Computed values

Calculations on the Cl_O defect (site 3 of 3) in O5Ta2 (Pmmn) (5% Cl) with PBEsol (remark: doubtful) yield a total magnetic moment per cell of 0.203 Bohr magnetons and a largest on-site spin moment of 0.027 Bohr magnetons.
With r²SCAN, we obtain for a neutral Ba vacancy in Ba2TiSnO6 (Fm-3m) (30-atom cell) a calculated maximum gap around the Fermi energy of 3.344 eV and a calculated occupied-unoccupied gap of 0.000 eV.
Calculations on a (110) film of BeNi (about 11 Å thick, with Ti for the outermost Be) with PBEsol yield an average distance from each atom to its closest neighbor of 2.242 angstrom, a vertical distance between the top and bottom atoms of 10.49 angstrom and a nearest-neighbor distance between a substituted site and the rest of the film of 2.370 angstrom.
Calculations on the (10-10) surface of wurtzite SiGe (P63mc) (16.9 Å film, hydrogen-capped) with HSE06@PBE (remark: doubtful: the k-mesh, or the interpolation on it, may be too coarse) yield an electron affinity χ of 3.34 eV.
With r²SCAN, we obtain for GdS (110) (Fm-3m) (3.9 Å film) (remark: not the ground state) a net magnetization of 3.95 Bohr magnetons per atom.
Calculations on Ge2Sb2Te5 (100) (P-1) (10.2 Å film) with HSE06 yield a calculated minimum vertical band gap of 0.788 eV. In the lab, bulk Ge2Sb2Te5 (alloy, P-3m1) shows an optical gap of 0.5 eV (optical absorption edge).
Calculations on Co4Cu (Immm) with MEAM (force field) (remark: without LO-TO splitting) yield a highest-frequency Γ mode without LO–TO splitting of 273 cm⁻¹.
Calculations on the (100) facet of O2V(R) (9.1 Å film) with PBE yield a DOS near EF (about ±0.2 eV) of 0.401 states/eV per atom, a spin polarization near the Fermi level of 99.64 % and a largest on-site spin moment of 1.361 Bohr magnetons.
With optB88-vdW, we obtain for a sheet of Hf2ZrS2Se4 (Cm) (2 layers) (remark: doubtful) an electron affinity χ of 5.34 eV.
Calculations on the neutral v_Zr defect (site 2 of 3) in PtS4Te4Zr3 (Pm) (24-atom cell, from the pure elements) with rVV10 yield an E_form of 5.21 eV.
With PET-OMat-S (machine-learned potential), we obtain for a 2D sheet of MoS3Se5Ta3 a formation enthalpy of -0.87 eV atom⁻¹.
Calculations on the Hg_In defect in GeIn2O7Si (Cm) (1 in 8) with HSE03 yield a calculated maximum gap around the Fermi energy of 2.490 eV, a calculated occupied-unoccupied gap of 0.743 eV, a total magnetic moment per cell of 1 Bohr magnetons and a largest on-site spin moment of 0.190 Bohr magnetons.